{"formula": "PbSn2ZnS4", "sg": "Cm", "case": "+1.5% biaxial strain in the (100) plane", "xc": "r2SCAN meta-GGA", "energy difference ΔE with respect to the unstrained lattice [meV atom⁻¹]": 1.719, "direction-averaged in-plane stress σip (positive for tension) [GPa]": 0.696}
{"formula": "IrNiSn4", "sg": "P4/mmm", "xc": "AM05", "heat of formation [eV atom⁻¹]": -0.27}
{"formula": "Cs3KTe2", "sg": "P-4m2", "xc": "PBEsol0", "calculated min. direct gap [eV]": 3.118}
{"formula": "InB4N3As2", "sg": "R3m", "xc": "r2SCAN meta-GGA", "atomic volume [Å³/atom]": 11.0}
{"formula": "Ru3Mo3Al2", "sg": "R32", "xc": "SCAN", "electronic density of states near the Fermi level (within about 0.2 eV) [states/eV per atom]": 0.691}
{"formula": "Cs2SiH6", "sg": "Fm-3m", "xc": "r2SCAN meta-GGA", "CBM effective mass [mₑ]": 0.44}
{"formula": "Mg4AuCu", "sg": "I422", "xc": "r²SCAN+SOC", "atomic volume [Å³/atom]": 18.8}
{"formula": "Ba2Sr2AsSbI2", "sg": "P2/m", "xc": "DFT (PBEsol)", "remark": "without LO-TO splitting", "highest-frequency Γ mode without LO–TO splitting [cm^-1]": 140}
{"formula": "In4SeS3", "sg": "Cm", "case": "+1% biaxial strain in the (100) plane", "xc": "HSE06+D3(BJ)", "calculated min. direct gap [eV]": 1.292, "energy difference ΔE with respect to the unstrained lattice [meV atom⁻¹]": 1.547, "direction-averaged in-plane stress σip (positive for tension) [GPa]": 0.929}
{"formula": "lanthanum copper oxytelluride (LaCuOTe)", "sg": "P4/nmm", "xc": "DFT (PBEsol)", "atomic volume [Å³/atom]": 19.6}
{"formula": "Ag3BiS4", "sg": "I-42m", "xc": "BEEF-vdW", "atomic volume [Å³/atom]": 26.3}
{"formula": "Mg5NiO6", "sg": "C2/m", "xc": "DFT (PBEsol)", "net spin moment [μB per atom]": 0.17}
{"formula": "triclinic copper tungstate", "xc": "HSE06 hybrid DFT", "remark": "not the ground state", "atomic volume [Å³/atom]": 11.4, "experiment": "volume = 11.10 Å³/atom (diffraction)"}
{"formula": "ScTiRuFe", "sg": "F-43m", "xc": "r2SCAN meta-GGA", "remark": "doubtful", "heat of formation [eV atom⁻¹]": -0.34}
{"formula": "Hg3Cd3SeTe5", "sg": "P3m1", "xc": "DFT (PBEsol)", "compression modulus [GPa]": 42}
{"formula": "dicobalt boride (Co2B)", "sg": "C2/m", "xc": "DFT-LDA", "electronic density of states near the Fermi level (within about 0.2 eV) [states/eV per atom]": 1.213, "DOS spin polarization near EF [%]": -53.85, "largest local magnetic moment (spin contribution) [μB]": 0.974, "experiment": "Co2B (I4/mcm): ordered moment = 0.764 μB (for Co, saturation magnetization)"}
{"formula": "YHCl2", "sg": "P63/mmc", "xc": "optB88-vdW", "heat of formation [eV atom⁻¹]": -2.14}
{"formula": "ilmenite-type MnNiO3", "sg": "R-3", "case": "-3% biaxial strain in the (0001) plane", "xc": "HSE06 hybrid DFT", "atomic volume [Å³/atom]": 9.0}
{"formula": "Cu2VTe4", "sg": "P-42m", "xc": "HSE06+D3(BJ)", "heat of formation [eV atom⁻¹]": -0.08}
{"formula": "In4P3Sb", "sg": "Pmm2", "xc": "r2SCAN meta-GGA", "remark": "doubtful: the gap is so narrow that the bands may be inverted", "harmonic average of the effective mass of holes over crystal directions [mₑ]": 0.092}
{"formula": "AlB3N4", "sg": "P-43m", "case": "+3% uniaxial strain along [111], other dimensions held", "xc": "r2SCAN meta-GGA", "calculated min. direct gap [eV]": 4.062}
{"formula": "TiSi2C3", "sg": "Pmm2", "case": "on the lattice of ZrSi2C3", "xc": "HSE03", "calculated min. direct gap [eV]": 2.089}
{"formula": "Cd3Hg3Se5Te", "sg": "P3m1", "case": "-1.5% biaxial strain in the (10-10) plane, other dimensions held", "xc": "PET-OMat-S (machine-learned potential)", "energy difference ΔE with respect to the unstrained lattice [meV atom⁻¹]": 4.189, "direction-averaged in-plane stress σip (positive for tension) [GPa]": -1.490}
{"formula": "InAlSn2", "sg": "P4/mmm", "xc": "r2SCAN meta-GGA", "wavenumber of the lowest-lying optical phonon at the Brillouin zone centre (negative if imaginary) [cm^-1]": 26.31}
{"formula": "Ba2CdTe2F2", "sg": "P-4m2", "xc": "r2SCAN meta-GGA", "wavenumber of the lowest-lying optical phonon at the Brillouin zone centre (negative if imaginary) [cm^-1]": 51.00}
{"formula": "Mg4IrPdGe2", "sg": "P-6m2", "xc": "HSE06 hybrid DFT", "electronic density of states near the Fermi level (within about 0.2 eV) [states/eV per atom]": 0.151}
{"formula": "C", "sg": "Fd-3m", "case": "+2.4% uniaxial strain along [111], other dimensions held", "xc": "DFT-LDA", "energy difference ΔE with respect to the unstrained lattice [meV atom⁻¹]": 10.31, "σ (uniaxial, tension positive) [GPa]": 28.14}
{"formula": "famatinite Cu3SbS4", "case": "+0.8% biaxial strain in the (100) plane", "xc": "r²SCAN+SOC", "atomic volume [Å³/atom]": 19.5, "experiment": "unstrained Cu3SbS4 (I-42m): volume = 19.49 Å³/atom (diffraction)"}
{"formula": "In2Sb2S3Se3", "sg": "R3m", "case": "+2% biaxial strain in the (0001) plane, other dimensions held", "xc": "PET-OMat-S+D3(BJ) (machine-learned potential)", "remark": "without LO-TO splitting", "highest-frequency Γ mode without LO–TO splitting [cm^-1]": 251}
{"formula": "Ni3Ag", "sg": "C2/m", "xc": "r2SCAN meta-GGA", "net spin moment [μB per atom]": 0.53}
{"formula": "CsLuS2O8", "sg": "P-3m1", "xc": "DFT (PBEsol)", "heat of formation [eV atom⁻¹]": -2.18}
{"formula": "V3GaO8", "sg": "Cm", "case": "-3.6% uniaxial strain along [010]", "xc": "r2SCAN meta-GGA", "unit-cell parameter a [angstrom]": 12.23, "unit-cell parameter b [angstrom]": 3.537, "lattice constant c [angstrom]": 6.531, "ρ [g/cm³]": 4.328, "nearest-neighbor distance averaged over all atoms [angstrom]": 1.777, "shortest bond length from O to its first coordination sphere [angstrom]": 1.658}